First-principles data

Rb2CO3 (No. 14) by r2SCAN+D3 → cell volume per atom 17.4 Å³/atom; vs expt.: volume = 17.97 Å³/atom (diffraction)
Al2ZnO4 spinel (No. 227) by r2SCAN0 → cell volume per atom 9.2 Å³/atom; vs expt.: volume = 9.44 Å³/atom (diffraction)
Cs2HgSn3Se8 (P212121) by RPBE (remark: it relaxed far from the starting structure) → cell volume per atom 44.1 Å³/atom; vs expt.: volume = 33.20 Å³/atom (293 K, diffraction)
Tl2O3 (Ia-3) by DFT (PBE) → cell volume per atom 15.6 Å³/atom; vs expt.: volume = 14.61 Å³/atom (diffraction)
NiMn (No. 123) by PET-OMATPES (a learned potential that was trained on r2SCAN), at its own relaxed structure and not DFT's (remark: in space group Pm-3m) → cell volume per atom 12.4 Å³/atom; vs expt.: volume = 11.89 Å³/atom (diffraction)
filled skutterudite Fe4LaSb12 by vdW-DF2 → cell volume per atom 25.6 Å³/atom
In2La2BaSe7 (No. 55) by DFT-LDA → cell volume per atom 26.0 Å³/atom
bcc K by r2SCAN+D3 → cell volume per atom 74.1 Å³/atom; vs expt.: volume = 71.77 Å³/atom (66 K, diffraction)
hexagonal Mn3Ge (P63/mmc) by PBE+D3 → cell volume per atom 11.8 Å³/atom
double perovskite Cs2NaFeCl6 (Fm-3m) by r2SCAN meta-GGA → cell volume per atom 27.9 Å³/atom; vs expt.: volume = 27.64 Å³/atom (300 K, diffraction)
Pb (No. 225) by PBEsol, at 300 K with vibrations, on the crystal relaxed again in that → cell volume per atom 30.7 Å³/atom; vs expt.: volume = 30.33 Å³/atom (diffraction)
GdAgGe (P-62m) by r2SCAN meta-GGA → cell volume per atom 21.1 Å³/atom; vs expt.: volume = 20.92 Å³/atom (diffraction)
Mo5Ge3 (P63/mcm) by r2SCAN0 → cell volume per atom 15.0 Å³/atom
AlCuTe2 (No. 122) by HSE06 hybrid DFT → cell volume per atom 27.7 Å³/atom
B20 CoSi (P213) by revPBE+D3 → cell volume per atom 10.3 Å³/atom
corundum-type Ta2Mg4O9 by optB86b-vdW → cell volume per atom 10.9 Å³/atom; vs expt.: volume = 10.82 Å³/atom (diffraction)
reedmergnerite (NaSi3BO8) by r2SCAN meta-GGA → cell volume per atom 11.3 Å³/atom; vs expt.: volume = 11.30 Å³/atom (diffraction)
Ba2ZnV2O8 (P21/c) by optB88-vdW → cell volume per atom 15.3 Å³/atom; vs expt.: volume = 15.12 Å³/atom (diffraction)
Bi2MnTe4 (R-3m) by r2SCANh → cell volume per atom 33.1 Å³/atom; vs expt.: volume = 31.69 Å³/atom (diffraction)
NiSO4 (No. 63) by DFT (PBE) → cell volume per atom 11.1 Å³/atom; vs expt.: volume = 10.68 Å³/atom (diffraction)
CsCl-type AuSc by r2SCAN0 → cell volume per atom 19.3 Å³/atom; vs expt.: volume = 19.14 Å³/atom (diffraction)
Cu2Sc (No. 139) by revTPSS → cell volume per atom 14.6 Å³/atom
orthorhombic PtSi (No. 62) by HSE06 hybrid DFT → cell volume per atom 14.9 Å³/atom; vs expt.: volume = 14.79 Å³/atom (diffraction)
ZnGdCsTe3 (No. 63) by DFT-LDA → cell volume per atom 33.6 Å³/atom; vs expt.: volume = 35.98 Å³/atom (153 K, diffraction)